Calculations on CaLaSiO3N (Pnma, #62) with HSE06 yield a computed VBM–CBM gap of 3.72 eV.
With r²SCAN, we obtain for HfGaAl2 (P4/mmm, #123) a net magnetic moment μ of 0.00 μB/atom.
With r²SCAN+rVV10, we obtain for CsTa(PO4)2 (P-3) a ρ of 4.32 g/cm^3, a decomposition energy ΔE_d (compound minus competing phases) of -23 meV atom⁻¹ and an atomization energy per atom of 5.97 eV/atom.
With r²SCAN+rVV10, we obtain for Sn3MoTe3O2F16 (C2, #5) a modulus of rigidity (G) of 9 GPa and a modulus of elasticity in tension of 25 GPa.
With r²SCAN, we obtain for Mo7Se8 (P-1, #2) (remark: the magnetic order is undecided) a net magnetic moment μ of 0.14 μB/atom.
With r²SCAN, we obtain for Sc4Pt3Sn (P4/mmm) a ρ of 9.73 g/cm^3, a decomposition energy ΔE_d (compound minus competing phases) of 87 meV atom⁻¹, an atomization energy per atom of 5.65 eV/atom and a total DOS at the Fermi energy of 0.52 per eV per atom.
Calculations on a (010) slab of LiAgZn4Al2O8 (Pc, #7) with r²SCAN yield a surface energy γ of 0.83 J m⁻².
Calculations on Y6Ni23 (Fm-3m, #225) (compare: mixture) with PBEsol against the same mixture relaxed again yield a PBEsol decomposition energy ΔE_decomp (compound minus competing-phase mixture) of 46 meV atom⁻¹.
With r²SCAN, we obtain for LaZr2N3 (P63/mmc, #194) a ρ of 7.34 g/cm^3, a decomposition energy ΔE_d (compound minus competing phases) of 18 meV atom⁻¹, an atomization energy per atom of 6.76 eV/atom and a total DOS at the Fermi energy of 0.27 per eV per atom.
With r²SCAN, we obtain for a (131) slab of MoGa2 (Cmcm, #63) a surface energy γ of 1.82 J m⁻².
With r²SCANh, we obtain for K12Ti11WS30 (P1) (remark: the magnetic order is undecided) a net magnetic moment μ of 0.04 μB/atom.
With r²SCAN, we obtain for Ruddlesden-Popper Sr3Fe2O6 (I4/mmm, #139) a ρ of 5.18 g/cm^3, a decomposition energy ΔE_d (compound minus competing phases) of -25 meV atom⁻¹ and an atomization energy per atom of 5.41 eV/atom.
Calculations on a (131) slab of WNiB2 (Cmcm, #63) with r²SCAN yield a work function φ of 5.01 eV.
With r²SCAN+rVV10, we obtain for Al6O (P3m1, #156) an average surface energy γ_avg of the Wulff particle of 0.74 J m⁻², a relative area of the most exposed facet family in the Wulff construction of 58 %, a flatness of the equilibrium crystal shape of 2.85, an elongation of the crystal's equilibrium form of 1, an equilibrium morphology sphericity of 0.75 and an energy of formation for a particle 5 nanometres in size of -0.604 eV/atom.
With r²SCAN, we obtain for the (11-24) surface of BaCuSb (P63/mmc) a surface energy γ of 0.63 J m⁻².
Calculations on GdZr6TaO16 (P1, #1) with r²SCAN yield a bulk modulus B of 159 GPa.
With r²SCAN+rVV10, we obtain for a (100) slab of CsRbCd2Cl6 (Pmn21, #31) a surface energy γ of 0.33 J m⁻².
With the study of doping limits (r²SCAN, against HSE06's band edges), we obtain for K2GaAlSe4 (I-42m, #121) an E_CBM − E_pin for n-type doping of 1.38 eV.
With r²SCAN, we obtain for Sc6Pd6CuAl16 (Immm) a bulk modulus B of 121 GPa.
Calculations on the (211) surface of Sc2HfO5 (P-1) (against: GaAs) with HSE06, as a correction to r²SCAN (remark: about 0.3 eV less on a face of like energy) yield an ionization potential from the HSE06 hybrid functional of 7.53 eV and an electron affinity (EA) from the HSE06 hybrid functional of 1.75 eV.
With a learned potential (on structures that it relaxed and DFT didn't), we obtain for Zr3Ge2O10 (I41/a, #88) (ion: O, by: vacancy, directions: 1) a MLIP migration energy for vacancy-mediated O diffusion along the most favorable pathway of 1.02 eV.
Calculations on ZnSn(BO3)2 (R-3, #148) with HSE06 yield a computed VBM–CBM gap of 5.13 eV.
Experiment gives SiS2 (Ibam) a formation enthalpy of -250.6 kJ/mol, or -0.8658 eV/atom (298 K). With r²SCAN, we obtain for SiS2 (C2) an enthalpy of formation of -0.72 eV/atom.
As measured, Ta3B4 (Immm) has a volume of 10.30 Å³/atom (diffraction). With r²SCAN, we obtain for Ta3B4 (Immm, #71) an average volume per atom of 10.3 Å³ per atom.
With r²SCAN, we obtain for Zr2MoMnGe2 (P-4m2, #115) a modulus of rigidity (G) of 68 GPa and a modulus of elasticity in tension of 177 GPa.
With r²SCAN, we obtain for a (110) slab of Cs3Cu2AlSn2S8 (P422, #89) a surface energy γ of 0.16 J m⁻².
With r²SCAN, we obtain for Ba2Pt (P42/mnm, #136) a ρ of 5.96 g/cm^3, a decomposition energy ΔE_d (compound minus competing phases) of -35 meV atom⁻¹, an atomization energy per atom of 3.97 eV/atom and a total DOS at the Fermi energy of 0.35 per eV per atom.
Calculations on Ta(SeO3)F3 (R-3, #148) with vdW-DF-cx yield an average volume per atom of 15.6 Å³ per atom.
With r²SCAN, we obtain for the (170) surface of ScNiGa2 (Cmcm) (no spin) a work function φ of 3.66 eV.
With r²SCAN, we obtain for LiNi3Al2 (P-3m1, #164) an enthalpy of formation of -0.48 eV/atom.
With r²SCAN, we obtain for Ba2Pt2In (C2/c) an average volume per atom of 27.6 Å³ per atom.
With r²SCAN, we obtain for K4WTcSb2F24 (Pmmm, #47) an enthalpy of formation of -2.81 eV/atom.